Calculated properties

Within PET-MAD-S 1.6 (machine-learned potential), MgGeN$_2$ (space group R3m, rhombohedral) (-1.2% biaxial strain in the (0001) plane) is found to have a volume of 12 Å³/atom.
H$_2$CdO$_2$ (space group P-3m1, trigonal) (+2% biaxial strain in the (0001) plane) was studied in PBEsol+D3, where its calculated smallest direct gap equals 2.001 eV.
Measurements on SiC (cubic, F-43m) at ambient pressure find a smallest direct gap of 6.0 eV (300 K). Within GW (G0W0 from PBE), 3C-SiC (space group F-43m, cubic) (at 2 GPa) is found to have a calculated smallest direct gap of 5.638 eV.
Within PET-OMAD-S (machine-learned potential), rock salt YS (+1.6% biaxial strain in the (001) plane) is found to have an energy relative to the unstrained cell of 7.877 meV/atom and a mean in-plane stress, positive in tension of 3.719 GPa.
Experimentally, PbMoO4 (I41/a) has a highest zone-centre phonon of 866 cm⁻¹ (powder, Raman). Within PBEsol, scheelite-type PbMoO$_4$ (remark: without LO-TO splitting) is found to have a highest zone-center phonon frequency of 860 cm-1.
Within r2SCAN, TiTaAl$_2$ (space group P4/mmm, tetragonal) is found to have a phonon-limited resistivity at 300 K of 14 μΩ cm.
zinc blende Si$_{0.5}$Ge$_{0.5}$ (-1.5% biaxial strain in the (001) plane) was studied in GFN1-xTB (tight binding), where its volume equals 23 Å³/atom.
Within GLLB-SC, antifluorite Li2S (space group Fm-3m) (-1.2% biaxial strain in the (111) plane) is found to have a mean electron effective mass of 0.42 m_e.
In the lab, AlN (P63mc) at ambient pressure shows a band gap of 6.3 eV (direct). Within HSE06+D3(BJ), wurtzite AlN (space group P63mc) (at 3 GPa) is found to have a calculated band gap of 5.7 eV.
Experimentally, unstrained NaCl (cubic, Fm-3m) has a band gap of 8.8 eV. Within LDA, rock-salt NaCl (space group Fm-3m) (-1.6% uniaxial strain along [110]) is found to have a calculated band gap of 4.8 eV.
Experiment gives Cu2O (Pn-3m) at ambient pressure a volume of 12.97 Å³/atom (diffraction). cuprite (Cu$_2$O) (at 10 GPa) was studied in PBEsol, where its volume equals 12 Å³/atom.
In experiments on Pd (Fm-3m), a = 3.89 Å (fcc, 298 K) and the density is 12.023 g/cm³ (296 K, annealed). face-centered cubic Pd was studied in PBEsol, where its lattice constant a equals 3.880 Å, its density equals 12.10 g/cm³, its mean distance to the nearest neighbour equals 2.744 Å and its mean distance from Pd to its 12 nearest neighbours equals 2.744 Å.
Within PBEsol, Ga$_2$AlP$_2$As (space group P3m1, trigonal) is found to have a bulk modulus of 81 GPa.
Within PET-OMAD-S (machine-learned potential), ordered InSb$_{0.75}$As$_{0.25}$ (space group P-43m, cubic) is found to have a longitudinal speed of sound in a polycrystal of 3.535 km/s, a transverse speed of sound in a polycrystal of 1.909 km/s and an elastic Debye temperature of 198.0 K.
In experiments on unstrained BaS (Fm-3m), the volume is 32.58 Å³/atom (diffraction). rock salt BaS (-1.6% biaxial strain in the (110) plane) was studied in revTPSS, where its volume equals 32 Å³/atom.
K2NiF4-type Ba$_2$SnO$_4$ was studied in HSE06@PBE, where its calculated smallest direct gap equals 4.691 eV.
As measured, LuAg2 (I4/mmm) has a = 3.628, c = 9.113 Å (MoSi2 type). LuAg$_2$ (space group I4/mmm, tetragonal) was studied in PBEsol, where its density equals 11.07 g/cm³, its mean distance to the nearest neighbour equals 2.946 Å, its lattice constant a equals 3.604 Å, its lattice constant c equals 9.020 Å and its mean distance from the Lu site to its 10 nearest neighbours equals 2.974 Å.
Within revPBE, beta-Sn (space group I41/amd) is found to have a density of states within about 0.2 eV of the Fermi level of 0.456 states/eV per atom and a mean Fermi velocity of 13.15 10⁵ m/s.
Within PET-OMat-S (machine-learned potential), TaMoN (space group R3m, rhombohedral) is found to have a lowest optical phonon at the zone centre (negative if imaginary) of 107.4 cm⁻¹.
ordered Sc$_{0.5}$In$_{0.5}$N (space group R-3m, rhombohedral) (-1.2% biaxial strain in the (10-10) plane) was studied in PBEsol, where its shear modulus (Hill average) equals 117.7 GPa, its Young's modulus (Hill average) equals 297.4 GPa, its energy relative to the unstrained cell equals 4.546 meV/atom, its mean in-plane stress, positive in tension equals -5.148 GPa and its Poisson's ratio (Hill average) equals 0.263.
Sr$_2$ZnN$_2$ (space group I4/mmm, tetragonal) (+2.25% biaxial strain in the (001) plane, other dimensions held) was studied in TASK, where its mean electron effective mass equals 0.63 m_e.
When NaI (Fm-3m) is measured, the band gap is 5.8 eV. Within GW (G0W0 from PBE), NaI (space group Fm-3m, cubic) is found to have a calculated smallest direct gap of 5.810 eV.
Within revPBE, rutile-type OsO$_2$ (+1% biaxial strain in the (001) plane) is found to have a calculated band gap of 0.0 eV.
Experimentally, TaAl3 (I4/mmm) has a volume of 15.75 Å³/atom (293 K, diffraction). Within PBE+rVV10L, D022 TaAl$_3$ is found to have a volume of 16 Å³/atom.